Computed values

When a 2D sheet of CaHI (calcium hydride iodide) is calculated with PBE0@PBE, the E<sub>vac</sub> − E<sub>CBM</sub> is 1.69 eV.
When orthorhombic Ba₂FeSnO₆ [Cmmm] is calculated with PET-OMat-S (machine-learned potential) (remark: doubtful), the Debye temperature Θ<sub>D</sub> from the average sound velocity is 478.8 K.
We ran DFT (PBE) on NaTe2O6 [Fd-3m] (remark: without LO-TO splitting) and found that its highest phonon wavenumber at q = 0 (without LO–TO splitting) is 560 cm^-1.
We ran PET-OMat-S (machine-learned potential) on LuNbC2 [R-3m] and found that its elastic stiffness coefficient c<sub>44</sub> is 167.8 GPa, its ν<sub>H</sub> is 0.206, its longitudinal sound velocity v<sub>l</sub> (polycrystalline) is 6.568 km s⁻¹, its v<sub>t</sub> (polycrystal) is 3.996 km s⁻¹ and its Debye temperature Θ<sub>D</sub> from the average sound velocity is 562.9 K.
We ran DFT (PBEsol) on L1₀-ordered AgAu (+2% [100] uniaxial strain) and found that its atomic volume is 17.0 Å³/atom.
We ran DFT-LDA on hexagonal RhCo [P-6m2] (biaxially strained by +2% in the (0001) plane, cell otherwise fixed) and found that its net magnetic moment μ is 1.00 μB/atom.
When tetragonal MnFe<sub>3</sub>Ni<sub>4</sub> [I4/mmm] is calculated with WC, the average DOS within approximately ±0.2 eV of the Fermi level is 0.879 states/eV per atom, the degree of spin polarisation around E<sub>F</sub> is -39.28 % and the largest atomic spin magnetic moment is 3.092 μB.
We ran r2SCAN meta-GGA on orthorhombic Y<sub>3</sub>NbO<sub>7</sub> [Cmmm] and found that its atomic volume is 13.4 Å³/atom.
We ran DFT (PBE) on rhombohedral Zn<sub>2</sub>InAl<sub>3</sub>O<sub>8</sub> [R-3m] and found that its harmonic average of the effective mass of holes over crystal directions is 1.795 m_0.
We ran HSE06 hybrid DFT on a sheet of ZrSn3S8 (-2.4% biaxial strain in its plane) and found that its IP is 7.12 eV.
We ran SevenNet-0 (machine-learned potential) on orthorhombic BaSrTi<sub>2</sub>O<sub>6</sub> (BST50) [Pmm2] and found that its atomic volume is 13.0 Å³/atom.
When hexagonal HfTi<sub>3</sub>AlN<sub>3</sub> [P-6m2] is calculated with PET-OMat-S (machine-learned potential), the atomic volume is 12.1 Å³/atom.
When trigonal InGa<sub>2</sub>PAs<sub>2</sub> [P3m1] (-3.6% uniaxial deformation along [1-100], cell otherwise fixed) is calculated with GFN1-xTB (tight binding), the strain-induced change in total energy is 10.25 meV atom⁻¹ and the σ<sub>uniaxial</sub> (tensile > 0) is -3.863 GPa.
When hexagonal HgBeS<sub>2</sub> [P6<sub>3</sub>mc] is calculated with DFT (PBEsol), the elastic stiffness coefficient c<sub>33</sub> is 181.7 GPa, the elastic stiffness coefficient c<sub>44</sub> is 27.51 GPa, the ν<sub>H</sub> is 0.318, the longitudinal sound velocity v<sub>l</sub> (polycrystalline) is 4.283 km s⁻¹, the v<sub>t</sub> (polycrystal) is 2.215 km s⁻¹ and the Debye temperature Θ<sub>D</sub> from the average sound velocity is 275.6 K.
When monoclinic Hf<sub>3</sub>CN<sub>2</sub> [C2/m] (-1% equibiaxial strain in (001)) is calculated with r2SCAN meta-GGA, the longest Hf–X distance (X = first-shell neighbor) is 2.303 angstrom and the strain perpendicular to the (001) plane is 0.470 %.
We ran MACE-MPA-0 (machine-learned potential) on monoclinic Pb<sub>5</sub>Se<sub>2</sub>Te<sub>3</sub> [C2/m] (-0.5% equibiaxial strain in (001)) and found that its strain-induced change in total energy is 0.405 meV atom⁻¹ and its mean in-plane normal stress in the tension-positive convention is -0.391 GPa.
When cubic AlAs (aluminum arsenide) [Pa-3] is calculated with DFT (PBEsol), the elastic stiffness coefficient c<sub>44</sub> is 44.55 GPa, the ν<sub>H</sub> is 0.251, the empirical Vickers hardness estimate is 6.459 GPa, the longitudinal sound velocity v<sub>l</sub> (polycrystalline) is 5.647 km s⁻¹, the v<sub>t</sub> (polycrystal) is 3.254 km s⁻¹ and the Debye temperature Θ<sub>D</sub> from the average sound velocity is 390.3 K. In experiments on AlAs (F-43m), the Poisson's ratio is 0.27, the Knoop hardness is 490 kgf/mm², or 4.81 GPa, the longitudinal speed of sound is 5.7 km/s (approximate, derived from GaAs/AlAs superlattice line frequencies with elastic model, along growth axis, Raman folded acoustic phonons) and the Debye temperature is 416 K (single crystal).
We ran r2SCAN meta-GGA on monoclinic YSc<sub>4</sub>InN<sub>6</sub> [C2/m] (biaxially strained by +2.4% in the (001) plane, cell otherwise fixed) (remark: doubtful) and found that its effective mass of electrons is 0.42 m_0.
When triclinic YNbO<sub>4</sub> (yttrium niobate) [P-1] is calculated with DFT (PBE), the harmonic average of the effective mass of holes over crystal directions is 1.889 m_0.
We ran DFT (PBEsol) on rock-salt lanthanum antimonide [Fm-3m] and found that its atomic volume is 33.5 Å³/atom. In the lab, it shows a volume of 34.17 Å³/atom (diffraction).
When antifluorite potassium telluride is calculated with HSE06 hybrid DFT, the calculated E<sub>gap</sub> is 2.80 eV.
We ran MS2 on Heusler TaRu2Al [Fm-3m] (at 10 GPa) and found that its average DOS within approximately ±0.2 eV of the Fermi level is 0.034 states/eV per atom.
When hexagonal InGaSeTe [P-6m2] is calculated with HSE06 hybrid DFT, the calculated minimum direct band gap is 1.039 eV.
When cubic V<sub>4</sub>FeS<sub>8</sub> [F-43m] is calculated with HSE06 hybrid DFT, the calculated E<sub>gap</sub> is 0.00 eV.
We ran r2SCAN meta-GGA on Al (aluminum) (+2% [111] uniaxial strain) and found that its average DOS within approximately ±0.2 eV of the Fermi level is 0.366 states/eV per atom and its Fermi-surface average of v<sub>F</sub> is 15.60 10⁵ m/s.
When monoclinic Ag<sub>2</sub>Mn<sub>2</sub>TeO<sub>6</sub> [C2/m] is calculated with r2SCAN meta-GGA, the largest atomic spin magnetic moment is 4.520 μB.
When WV3P4 [P-3m1] is calculated with PET-MAD-S 1.6 (machine-learned potential), the heat of formation is -0.77 eV per atom.
We ran r2SCAN+rVV10 on trigonal TaMoCN [P3m1] and found that its electronic DOS g(E<sub>F</sub>) is 0.230 states/eV per atom and its Fermi-surface average of v<sub>F</sub> is 3.652 10⁵ m/s.
We ran SevenNet-l3i5 (machine-learned potential) on HfWMo2N4 [C2/m] and found that its heat of formation is -0.63 eV per atom.
We ran DFT (PBE) on trigonal HfSiC<sub>2</sub> [P3m1] (remark: doubtful) and found that its effective mass of electrons is 0.61 m_0.
We ran PBE+U on Ca3Ir2CrO9 [Cmcm] and found that its cell length a is 5.600 angstrom, its lattice parameter b is 9.355 angstrom and its unit-cell edge length c is 13.79 angstrom.
We ran r2SCAN+D3(BJ) on cubic cesium cadmium chloride [Pm-3m] (+3% equibiaxial strain in (001)) and found that its calculated E<sub>gap</sub> is 2.34 eV. Experiment gives unstrained CsCdCl3 (P63/mmc) an optical gap of 4.75 eV (optical absorption).